Simulation summary

1. AlNbN [No. 129]: r²SCAN+rVV10 density of states within about 0.2 eV of the Fermi energy 0.368 states/eV per atom
2. ScIn3S6 [R32], R32 order with 50% unlike pairs: HSE formation enthalpy -0.98 eV per atom
3. RuPd5 [C2/m]: LAK density of states within about 0.2 eV of the Fermi energy 1.488 states/eV per atom
4. Cu2InYTe4 [No. 10]: MACE-MPA-0+D3(BJ) (machine-learned potential) shear modulus (VRH average) 17.08 GPa, Hill Young's modulus E_H 45.21 GPa, ν_H 0.323, aggregate compressional wave velocity V_P 3.164 km s⁻¹, transverse sound velocity v_t of the polycrystalline aggregate 1.617 km s⁻¹, Debye temperature from elastic wave velocities 180.4 K
5. Cu2BaSiSe4 [No. 23]: DFT-LDA calculated direct band gap 0.760 eV; vs experimental value: Cu2BaSiSe4 (P3221): band gap 2.62 eV (powder)
6. ZrHfCu [P4/mmm]: r²SCAN formation enthalpy -0.15 eV per atom
7. USn3 [P4/mmm]: GGA-PBEsol crystallographic density D_x 10.45 g/cm³, average nearest-neighbor distance 3.218 angstrom, cell length a 4.559 angstrom, lattice constant c 4.541 angstrom, average Sn-site bond length (12 nearest neighbors) 3.220 angstrom; vs experimental value: USn3 (Pm-3m): density 10 g/cm³ (X-ray diffraction)
8. Ag3Ir2Sc3 [No. 189]: SevenNet-l3i5 (machine-learned potential) formation enthalpy -0.62 eV per atom
9. Ag2TeI6 [No. 148]: r²SCAN+D3(BJ) formation enthalpy -0.44 eV per atom
10. Sn5S2Te3 [R-3m]: SOGGA (remark: doubtful: it includes the strain energy of another functional's geometry) formation enthalpy -0.33 eV per atom
11. ScCr4C4 [I4/m]: GGA-PBEsol atomic volume 9.9 Å^3/atom
12. La6As2SbBi3 [C2/m], +1% biaxial strain in the (010) plane: GGA-PBEsol density of states within about 0.4 eV of the Fermi energy 0.241 states/eV per atom, energy relative to the unstrained structure 2.106 meV/atom, mean in-plane stress (negative in compression) 1.038 GPa